Computed values

Compound  Space group  Case  Theory  Remark  Result  experiment
indium aluminum phosphide InAl₄P₅  #160  -  HSE06 hybrid DFT  without LO-TO splitting  top zone-centre optical mode 481 1/cm  -
Ba2NF  R-3m  at 8 GPa  GW (G0W0 from PBE)  -  computed E_g^dir 1.498 eV  -
HfPb₂GeO₈  #35  -  PET-OMat-S (machine-learned potential)  -  lowest optical-branch frequency at the BZ center (negative for an imaginary mode) 69.94 1/cm; average lattice thermal conductivity at 300 K 8.840 W/m·K; average κ_L at 300 K (isotopically pure) 8.876 W/m·K  -
Cd₅STe₃Se  #1  -  GGA-PBEsol  -  computed band-gap energy 0.57 eV  -
Al₄N₃P  #6  +3% (001) biaxial strain  GGA-PBEsol  -  strain-induced change in total energy 19.30 meV per atom; ⟨σ_∥⟩ (tension positive) 8.027 GPa  -
MgZrIrAl intermetallic  #216  -  HSE06 hybrid DFT  -  volume per atom 16.4 A^3/atom  -
Cd₂Mg₂S₃Se  #25  -  HISS+SOC  -  computed band-gap energy 3.20 eV  -
In₃SbTe₂ (IST)  #71  -  optB88-vdW  -  DOS within ~0.2 eV of E_F 0.317 states/eV per atom  -
Zr2N2Te  P63/mmc  -2% biaxial strain in the (0001) plane  PET-MAD-S 1.6 (machine-learned potential)  -  lowest optical-branch frequency at the BZ center (negative for an imaginary mode) 63.13 1/cm  -
EuNiZnAl2  I4mm  -  PET-OMat-S (machine-learned potential)  -  bulk modulus B_0 73 GPa  -
Y4Si3GeO14  Pm  -  r²SCAN+rVV10  -  computed E_g^dir 5.339 eV  -
CdBe₂S₂Se  #21  -  r2SCAN meta-GGA  doubtful  directional harmonic mean hole mass ⟨1/m_h*⟩⁻¹ 0.486 m_e  -
BeOsPb intermetallic  #107  -  HSE06 hybrid DFT  -  E_f 0.26 eV per atom  -
La₂Y₂PSbBi₂  #10  -  r2SCAN meta-GGA  -  volume per atom 31.5 A^3/atom  -
Ta₅Ru intermetallic  #123  -  PET-MAD-S 1.6 (machine-learned potential)  -  E_f -0.16 eV per atom  -
Zr₄MoPd intermetallic  #123  -  MACE-MPA-0 (machine-learned potential)  -  bulk modulus B_0 127 GPa  -
Ag₂CdSiSSe₃  #8  -  r²SCAN+rVV10  -  computed band-gap energy 0.81 eV  -
lanthanum zirconium carbide LaZrC  #59  -  optB88-vdW  -  volume per atom 22.0 A^3/atom  -
BaZn3  P4/mmm  -  r2SCAN meta-GGA  without LO-TO splitting  top zone-centre optical mode 158 1/cm  -
w-aluminum nitride  -  +1% [0001] uniaxial strain, lateral dimensions fixed  PET-OMat-S (machine-learned potential)  without LO-TO splitting  top zone-centre optical mode 697 1/cm  AlN (F-43m): highest zone-centre phonon = 646 cm⁻¹ (film, infrared spectroscopic ellipsometry)
AlNbO₄ (aluminum niobate)  #30  -  revPBE0  -  computed band-gap energy 5.56 eV  -
Rh₃PtGa₂ intermetallic  #10  +3% (001) biaxial strain  HSE06 hybrid DFT  -  computed band-gap energy 0.00 eV  -
Na2TlGaSe6  Cm  -  r2SCAN meta-GGA  doubtful: the gap is so narrow that the bands may be inverted  directional harmonic mean hole mass ⟨1/m_h*⟩⁻¹ 0.188 m_e  -
In₃Al₂As₄Sb  #160  -  vdW-DF2  -  volume per atom 30.7 A^3/atom  -
Ba₂Mg intermetallic  #139  fixed Ba₂Al cell  vdW-DF2  without LO-TO splitting  top zone-centre optical mode 154 1/cm  -
CuAu-ordered InGaP₂  -  +1% [001] uniaxial strain, lateral dimensions fixed  HSE06 hybrid DFT  -  computed E_g^dir 1.726 eV  unstrained InGaP2 (alloy, F-43m): band gap = 1.9 eV (295 K)
CaNi₄AsP₂  #123  -  GGA-PBEsol  -  bulk resistivity at room temperature 20.1 μΩ·cm  -
TiVW₂ intermetallic  #123  -  r2SCAN meta-GGA  -  lowest optical-branch frequency at the BZ center (negative for an imaginary mode) 96.81 1/cm; 300 K lattice-scattering resistivity in the basal plane 17.45 μΩ·cm; phonon-limited electrical resistivity ρ_c at 300 K 22.05 μΩ·cm; λ_ep 0.964; mean free path l_e of conduction electrons at 300 K 3.179 nm  -
Cr₂Co intermetallic  #227  -1% (111) biaxial strain  mBEEF  -  volume per atom 10.7 A^3/atom  -
barium indium phosphide BaIn₂P₂  #166  -  PET-OMat-S+D3(BJ) (machine-learned potential)  -  polycrystalline shear modulus in the Voigt-Reuss-Hill approximation 31.31 GPa; Hill Young's modulus E_H 78.22 GPa; stiffness matrix element C11 98.27 GPa; stiffness matrix element C12 23.41 GPa; stiffness matrix element C13 31.57 GPa; stiffness matrix element C33 97.88 GPa  -
FeCo₄Mn intermetallic  #191  -  r2SCAN meta-GGA  doubtful  volume per atom 11.7 A^3/atom  -
Zn₂Cd₂SSe₂Te  #1  -  r2SCAN meta-GGA  -  average electron effective mass 0.12 m_e  -